Calculated properties

compound	symmetry	case	expt.	functional	volume [Å³ per atom]
LaYNi₂Te₅	P1	-	-	r²SCAN+rVV10	30.0
Sc₂SbS₅	Imm2	-	-	r²SCAN+rVV10	22.6
Al₂SiO₅	C2/c	-	Al2SiO5 (P-1): volume = 9.19 Å³/atom (diffraction)	r²SCAN	9.1
Ti₆Ge	P-6m2	-	-	r²SCAN	16.5
NbVO₅	Pnma	-	-	r²SCAN+rVV10	16.4
Sn₂F	I4₁/amd	nonmagnetic calculation	-	r²SCAN+rVV10	26.2
VPdCuP₂	P-4m2	-	-	r²SCAN+rVV10	16.1
Sr₃Y₂P₄	Pnnm	-	-	r²SCAN	28.8
MnAlSi₂	C2/m	-	-	r²SCAN	16.1
Fe₂Ga₂Ge₃	I4/mmm	-	-	r²SCAN	15.9
La₁₂Fe₆Sn	Im-3	-	-	r²SCAN	28.9
YIn3O3	P21/m	-	-	r²SCAN	19.5
SrTi₃O₄	Ama2	-	-	r²SCAN+U	13.0
W₇Ge₃	P4/mmm	-	-	r²SCAN	15.4
WFeSi	Cmcm	-	-	r²SCAN	12.3
Mn₂IrAl	F-43m	-	-	r²SCAN	13.8
MgHg₃O₄	C2	-	-	r²SCAN+rVV10	14.4
RuIrTeO6	P21	-	-	r²SCAN+rVV10	12.2
CoRh₃Zn₄	Im-3m	-	-	r²SCAN	13.2
Sr₂MgIn₂N₄	C2/m	-	-	r²SCAN	16.3
BiAlO3	Pna21	no spin	-	r²SCAN	15.0
Al(NO₃)₂F	P2₁/c	-	-	r²SCAN+rVV10	11.7
NiCoSnO₅	Cc	-	-	r²SCAN+U+rVV10	10.4
Nb₅Co₄Ge	P4/mmm	-	-	r²SCAN	15.0